Simulation summary

## FrO3Pa [Pm-3m]
DFT-r2SCAN results
shear modulus μ: 72 GPa
tensile modulus: 185 GPa

## CdHg2SSeTe [Cc]
the study of doping limits (r2SCAN+rVV10, against HSE06's band edges) results
p-type Fermi-level pinning energy above the valence-band maximum: -0.07 eV
EC − EF at the n-type doping limit: -0.65 eV

## InMgS4Sc(110) surface [P4_122]
r2SCAN+rVV10 results
ionization energy: 6.36 eV

## wolframite-type scandium niobate
r2SCAN+rVV10 results
magnetization M: 0.00 μB/atom

## As3B4S4 [P-3]
diffusion Monte Carlo on cohesion (with LDA's fixed nodes, against r2SCAN+rVV10) results
cohesive energy correction ΔE_coh from diffusion quantum Monte Carlo: -0.20 eV atom⁻¹

## MgO5Si2 [Pbam]
DFT-r2SCAN results
magnetization M: 0.00 μB/atom

## SeSn2Te [Pmc2_1]
DFT-r2SCAN results
formation energy: -0.35 eV atom⁻¹

## AsNdOZn [R-3m]
DFT-HSE06 results
remark: 4f levels left out
calculated VBM–CBM gap: 1.57 eV
expt.: AsNdOZn (P4/nmm): band gap = 1.9 eV (optical)

## InMg4PTe4 [Imm2]
derived from a search for surface states (r2SCAN) results
fraction of the bulk semilocal band gap retained at the surface: 100 %

## BaCa4O5 [R-3m]
DFT-r2SCAN results
formation energy: -3.06 eV atom⁻¹

## Ac3Al3Lu2O12 [Ia-3d]
DFT-r2SCAN results
magnetization M: 0.00 μB/atom

## Na2MgSnSi4O12 [P2/c], (010) surface
DFT-r2SCAN results
surface formation energy: 1.19 J/m2